Simulation summary

When ZnO(110) surface (No. 216) (6.4 Å thick film) is calculated with TPSS, the EA is 4.39 eV. When ZnO (P63mc) is measured, the electron affinity is 4.3 eV (n-type).
When a neutral Cu monovacancy in Be4CuCd (No. 216) (periodic cell with 24 atoms) is calculated with WC (remark: doubtful), the density of states N(E) averaged over approximately EF ± 0.4 eV is 0.145 states/eV per atom.
When rock-salt HfN (Fm-3m) is calculated with LDA (VWN), the density of states N(E) averaged over approximately EF ± 0.2 eV is 0.309 states/eV per atom and the average Fermi velocity is 10.81 10⁵ m/s.
When AuAl(010) surface (No. 11) (3.5 Å thick film) is calculated with DFT (PBE) (remark: doubtful), the density of states N(E) averaged over approximately EF ± 0.4 eV is 0.422 states/eV per atom.
We ran HSE06@PBE on the (110) surface of SnSSe (Imma) (8.0 Å film) and found that its computed Eg is 1.50 eV. Experiment gives SnSSe (alloy, P-3m1) a band gap of 1.59 eV (nanostructure, diffuse reflectance).
When a substitutional Bi impurity at the S site (next to 3 Rh) in a sheet of SbRhS4 (4.17% Bi substitution) is calculated with r2SCAN+D3(BJ)-ATM (remark: doubtful), the electron work function is 5.56 eV.
We ran DFT (PBEsol) on HfZrTi2O8 (Amm2) and found that its ρ_calc is 6.615 g/cm³, its mean nearest-neighbor separation is 1.980 angstrom, its cell parameter a is 3.476 angstrom, its lattice parameter b is 6.947 angstrom, its unit-cell parameter c is 10.26 angstrom and its mean separation ⟨d⟩ between zirconium and its 4 closest neighbors is 2.016 angstrom.
When an isolated sheet of TaSSe (No. 186) (1 monolayer) is calculated with PBE+D3(BJ), the mean nearest-neighbor separation is 2.514 angstrom, the out-of-plane distance between the outermost atoms is 3.248 angstrom and the cell parameter a is 3.373 angstrom.
We ran DFT (PBEsol) on Zn3S2Se (No. 156) and found that its cell parameter a is 3.848 angstrom and its unit-cell parameter c is 18.91 angstrom.
When Cs(110) surface (No. 225) (8.1 Å thick film) is calculated with PBE+D3(BJ), the electron work function is 2.04 eV. When Cs (bcc, Im-3m) is measured, the work function is 2.18 eV (single crystal, (110) face).
When YScN2(110) surface (No. 123) (7.1 Å thick film) is calculated with DFT (PBE), the EA is 2.97 eV.
When Cd substituting for Al (site 1 of 4) in Al4SeS3 (P3m1) (1 in 16) is calculated with PBE+D3(BJ) (remark: doubtful: the moment doesn't fit the electron count, so bands are partly filled on this k-mesh), the total spin moment per cell is 0.780 Bohr magnetons and the highest spin magnetic moment among all atomic sites is 0.039 Bohr magnetons.
We ran DFT (PBEsol) on an isolated sheet of SnSe2 (+0.5% in-plane biaxial strain) and found that its ionization potential is 6.13 eV.
We ran DFT-LDA on a neutral Br monovacancy in PbFCl-type BiOBr (periodic cell with 24 atoms) (remark: doubtful) and found that its total spin moment per cell is 0.320 Bohr magnetons and its highest spin magnetic moment among all atomic sites is 0.020 Bohr magnetons.
We ran DFT (PBEsol) on AlGaAs2(11-20) surface (No. 156) (16.0 Å thick film) and found that its specific surface energy is 0.68 J m-2.
We ran PET-MAD-S 1.6+D3(BJ) (machine-learned potential) on an isolated sheet of HfSSe (No. 156) (1 monolayer) and found that its cleavage energy Ecl is 0.34 J m-2.